Computed values

antifluorite lithium sulfide; PBEsol; theoretical density: 1.691 g cm⁻³; vs measured: density 1.66 g/cm³ (given as specific gravity)
BaCd3F8 (Pm-3m); PET-OMAD-S (machine-learned potential); modulus of rigidity (Hill average): 19.84 GPa; VRH Young's modulus: 55.54 GPa; highest Γ-point phonon frequency of the simulation cell: 389.0 1/cm; Poisson's ratio ν_H in the Hill approximation: 0.400; polycrystalline longitudinal sound velocity: 4.461 km s⁻¹; polycrystalline shear wave velocity: 1.822 km s⁻¹
Hg1 Mg1 Se1 Te1 (Pmm2, #25); PBEsol; volume: 31 Å³ per atom
Al1 In1 P2 (P-4m2, #115), +2.4% equibiaxial strain in (100); GW (G₀W₀@PBEsol); calculated band-gap energy: 1.9 eV; vs measured: Al0.5In0.5P (alloy, F-43m): smallest direct gap 2.61 eV (film, 6e+17 carriers per cm³, p-type cladding layer in laser structure, photoreflectance)
La1 Rb1 S2 (R-3m, #166); PBEsol; B_0: 41 GPa
β-lithium aluminide (Fd-3m, #227), +1% equibiaxial strain in (001); PBE; bulk resistivity × MFP, basal plane: 29.85 10⁻¹⁶ Ω m²; ρλ figure of merit for c-axis transport: 41.72 10⁻¹⁶ Ω m²; energy relative to the unstrained structure: 0.473 meV per atom; mean in-plane normal stress in the tension-positive convention: 0.511 GPa
Ag1 Al1 Ir1 Ti1 (F-43m, #216); WC; electronic density of states near the Fermi level (within about 0.2 eV): 0.850 states/eV per atom; mean Fermi velocity ⟨v_F⟩: 2.767 10⁵ m/s
antifluorite lithium oxide; PBE; Poisson's ratio ν_H in the Hill approximation: 0.168; polycrystalline longitudinal sound velocity: 9.207 km s⁻¹; polycrystalline shear wave velocity: 5.818 km s⁻¹; Debye temperature from elastic constants: 943.1 K
full-Heusler LiIrGa2, under 3 GPa pressure; PBEsol; unit-cell edge length a: 5.976 Å; theoretical density: 10.54 g cm⁻³; avg. NN distance r_NN: 2.588 Å; shortest Ga–neighbor distance in the first coordination shell: 2.588 Å; distance from gallium to the furthest atom in its first coordination sphere: 2.588 Å; relative change in volume ΔV/V_0: -1.980 %; vs measured: LiIrGa2 (Fm-3m) at ambient pressure: a = 6.004 Å (diffraction)
WNbMo2 (Fm-3m); PBEsol (remark: doubtful); intrinsic resistivity at 300 K: 5 μΩ·cm
Al1 Ga1 N2 (R3m, #160); PBEsol; m_e*: 0.22 m₀
α-GeTe (R3m), -3% biaxial strain in the (0001) plane; r2SCAN; frequency of the lowest Γ-point optical mode (negative values denote imaginary frequencies): 131.7 1/cm